FrVTe2 in C2/c by B1WC -> largest spin moment on one atom 2.068 μB
Fe6Co5Ni in P-3m1, (10-10) surface, 3.4 Å film by DFT-r2SCAN (remark: doubtful: the result may have an error that comes from the set-up or the analysis) -> largest spin moment on one atom 3.203 μB
InCrS3 in Cmc2_1, two-dimensional structure, number of layers: 1 by MS1 -> largest spin moment on one atom 2.962 μB
FeAlO4 in I4_1md by r2SCAN-L (remark: not the ground state) -> largest spin moment on one atom 2.034 μB
cesium sodium iron chloride in I4/mmm by DFT-r2SCAN -> largest spin moment on one atom 4.072 μB; vs experimental value: Cs2NaFeCl6 (Fm-3m): ordered moment = 3.4 μB (for Fe, 1.5 K, neutron powder diffraction)
Ruddlesden–Popper Sr3Ti2O7 in I4/mmm, Mo substituting for Sr (12-fold site), 1 in 12 by DFT-r2SCAN (remark: doubtful) -> largest spin moment on one atom 2.727 μB
Ge2MnSe4 in R-3m by DFT-HSE06 -> largest spin moment on one atom 4.211 μB
Ba2RuH6 in Fm-3m, neutral Ru vacancy, 36-atom cell by BLYP (remark: doubtful: the result may have an error that comes from the set-up or the analysis) -> largest spin moment on one atom 0.379 μB